Simulation summary

formula; space group; case; method; remark; result; observed
Ga8N2AsP3Sb2; C2; -; evGW0@PBEsol; -; calculated VBM–CBM gap 1.45 eV; -
monoclinic Se2Sn2Te3Zn3; C2/m; -; DFT (PBEsol); -; "average DOS within approximately ±0.2 eV of the Fermi level 0.233 states/eV per atom; G_VRH 20.40 GPa; VRH-averaged elastic modulus E 53.40 GPa; Hill-averaged Poisson ratio 0.308; longitudinal sound speed in the polycrystalline material 3.321 km/s; aggregate shear-wave velocity VS 1.747 km/s"; -
rhombohedral Cd3HgSe8Zn4; R3m; under an applied pressure of 4.5 GPa; r2SCAN meta-GGA; -; relative volume variation -6.604 %; -
rhombohedral CsPbBr3 (cesium lead bromide); R-3c; -; SevenNet-0 (machine-learned potential); -; V/N 42.1 Å^3/atom; CsPbBr3 (Pnma): volume = 39.83 Å³/atom (diffraction)
hexagonal CrMo2N5W2; P-6m2; ordered P3m1 structure with 18% unlike-atom pairs; DFT (PBEsol); -; V/N 9.6 Å^3/atom; -
octafluoronaphthalene (C10F8); -; +1.6% strain applied along the [010] axis; HSE06+D3(BJ); -; calculated VBM–CBM gap 4.09 eV; -
cubic AlHf3; Pm-3n; -; SG4; -; V/N 20.0 Å^3/atom; -
rhombohedral CoF6W; R-3; -; HSE06 hybrid DFT; -; net magnetization 0.12 μB/atom; -
cubic ClCs3O4S; P-43m; -; SevenNet-l3i5 (machine-learned potential); -; "G_VRH 5.53 GPa; VRH-averaged elastic modulus E 15.66 GPa; elastic tensor component C11 60.47 GPa; elastic tensor component C12 16.69 GPa; elastic tensor component C44 1.04 GPa; Hill-averaged Poisson ratio 0.417"; -
tetragonal Ge2Mn2Tm; I4/mmm; (110) in-plane biaxial strain of +1.5%; rMS-RPBEl; -; "average DOS within approximately ±0.2 eV of the Fermi level 1.293 states/eV per atom; spin polarization around the Fermi energy -75.73 %; largest local magnetic moment (spin contribution) 2.417 μ_B"; unstrained Ge2Mn2Tm (I4/mmm): ordered moment = 6.63 μB (polycrystal, for Tm, 2 K, neutron powder diffraction)
hexagonal BaAl2O4 (barium aluminate); P6322; -1.2% strain applied along the [0001] axis; HSE06 hybrid DFT; -; electron effective mass m* 0.45 mₑ; -
WMoS3Se; -; sheet, -1% uniaxial strain in its plane, at right angles to a shortest lattice vector; mTASK; -; electron effective mass m* 0.38 mₑ; -
Cr2PdTe6; P-31m; +1% uniaxial strain along [11-20]; PBEsol+SOC; -; calculated VBM–CBM gap 0.00 eV; -
monoclinic As2BaIn4; C2/m; -; PET-OMAD-S (machine-learned potential); -; "G_VRH 8.56 GPa; VRH-averaged elastic modulus E 23.98 GPa; Hill-averaged Poisson ratio 0.400; longitudinal sound speed in the polycrystalline material 2.820 km/s; aggregate shear-wave velocity VS 1.150 km/s; ΘD (elastic) 128.6 K"; -
rhombohedral B2CaSe6Y; R-3; -; SevenNet-0 (machine-learned potential); -; B0 36 GPa; -
Au2SnSb; R-3m; -; MS-PBEl; doubtful: the k-mesh, or the interpolation on it, may be too coarse; average DOS within approximately ±0.4 eV of the Fermi level 0.408 states/eV per atom; -
fcc argon; -; -; HSE06+D3; doubtful: two programs disagree under rVV10; V/N 42.7 Å^3/atom; -
cubic Cu6InO8; Fm-3m; -; DFT (PBEsol); doubtful: two programs disagree under PBEsol; formation energy -0.81 eV atom⁻¹; -
orthorhombic Bi2GeO5; Cmc21; -3.6% strain applied along the [010] axis; HSE06 hybrid DFT; -; calculated VBM–CBM gap 3.90 eV; Bi2GeO5 (orthorhombic, Cmc21): optical gap = 3.35 eV (powder, nanostructure, from absorption edge near 370 nm, nanosheet microflowers, UV-vis diffuse reflectance)
rhombohedral Cl6KTc; R-3m; strained +2.25% in shear between [1-100] and [11-20]; PBEsol+DMFT; -; "largest paramagnetic-state d-shell local moment at long times 1.817 μ_B; maximum short-time (τ = 0) d-shell moment 2.363 μ_B; mass enhancement factor 2.696"; -
orthorhombic Al3Ti2Zn3; Pmmm; -; HSE06 hybrid DFT; doubtful: it includes the strain energy of another functional's geometry; formation energy -0.38 eV atom⁻¹; -
tetragonal Ag4La5Si; P4/mmm; -; r2SCAN meta-GGA; -; V/N 27.3 Å^3/atom; -
monoclinic CaCl2SSr; P2/m; -; HSE06 hybrid DFT; -; electron effective mass m* 0.67 mₑ; -
tetragonal FeNi9Ti2; P4/mmm; -; MACE-MPA-0 (machine-learned potential); -; "G_VRH 98.66 GPa; VRH-averaged elastic modulus E 254.5 GPa; elastic tensor component C11 296.5 GPa; elastic tensor component C12 153.2 GPa; elastic tensor component C13 155.8 GPa; elastic tensor component C33 293.1 GPa"; -
monoclinic Cd2Ge3; C2/m; -; DFT-LDA; -; average DOS within approximately ±0.2 eV of the Fermi level 0.442 states/eV per atom; -
orthorhombic AlIn3N2Sb2; Pmm2; -; HSE03; -; calculated VBM–CBM gap 0.00 eV; -
rhombohedral PdRuSi4; R-3m; -; HSE03; -; average DOS within approximately ±0.2 eV of the Fermi level 0.315 states/eV per atom; -
trigonal Hg3Se4Te2Zn3; P3m1; -; PET-OMAD-S (machine-learned potential); without LO-TO splitting; highest Γ-point phonon frequency 224 1/cm; -
tetragonal BaCoGa6; P4/mmm; -; DFT (PBEsol); -; average DOS within approximately ±0.2 eV of the Fermi level 0.444 states/eV per atom; -
Lu3CuSnSe7; P63; -; MACE-MPA-0 (machine-learned potential); doubtful; "elastic tensor component C44 17.93 GPa; Hill-averaged Poisson ratio 0.366; longitudinal sound speed in the polycrystalline material 3.151 km/s; aggregate shear-wave velocity VS 1.449 km/s; ΘD (elastic) 169.1 K"; -
BaSrSc4O8; P1; -; DFT-LDA; doubtful; reciprocal of the direction-averaged inverse hole effective mass 3.572 mₑ; -
tetragonal AlScTe4Zn; I-4; -; HSE06 hybrid DFT; -; calculated direct band gap 2.629 eV; -